First-principles data

formula & symmetry & system & method & remark & result & experiment \\
\hline
trigonal HfO$_{2}$ & #164 & - & PBE+D3(BJ) & without LO-TO splitting & highest-frequency Γ mode without LO–TO splitting 548 cm^-1 & HfO2 (P21/c): highest zone-centre phonon 773 cm⁻¹ (Raman scattering) \\
monoclinic Mg$_{10}$TlAl & #5 & - & r²SCAN & - & Al-site bond length averaged over the 12 nearest neighbours 3.107 Å & - \\
α-Ti & P63/mmc & -1% biaxial strain in the (0001) plane & GGA-PBE & - & a-axis length 2.904 Å; lattice parameter c 4.680 Å; density ρ 4.650 g cm⁻³; nearest-neighbor distance averaged over all atoms 2.879 Å; min. Ti–1NN distance 2.879 Å; longest Ti bond length in the first coordination shell 2.904 Å & unstrained Ti (P63/mmc): a = 2.95, c = 4.686 Å, density 4.5 g/cm³ (wire) \\
rhombohedral Nb$_{7}$Cu$_{6}$ & #166 & - & RPBE & - & DOS within ~0.4 eV of E$_{F}$ 0.892 states/eV per atom & - \\
kesterite Cu$_{2}$ZnSnSe$_{4}$ & #82 & -2.25% uniaxial deformation along [001] & GGA-PBE & - & a-axis length 5.818 Å; lattice parameter c 11.27 Å; density ρ 5.459 g cm⁻³; nearest-neighbor distance averaged over all atoms 2.465 Å; min. Sn–1NN distance 2.617 Å; longest Sn bond length in the first coordination shell 2.617 Å & unstrained Cu2ZnSnSe4 (I-4): density 5.643 g/cm³ (calculated from measured lattice parameters); unstrained Cu2ZnSnSe4 (tetragonal, I-4): a = 5.681 Å \\
cubic Fe$_{3}$Si & #225 & under 20 GPa & GGA-PBEsol & - & total magnetic moment per atom 1.02 μB/atom & Fe3Si (Fm-3m) at ambient pressure: saturation moment per atom 1.2 μB (saturation magnetization) \\
trigonal ordered Sn$_{0.25}$Si$_{0.75}$ & #156 & +3.6% uniaxial deformation along [1$\bar{1}$00] & r²SCAN & - & average Poisson strain -0.659 % & - \\
Sr2NbZrO6 & P4/mmm & at 12 GPa & GGA-PBEsol & - & theoretical band gap 0.00 eV & - \\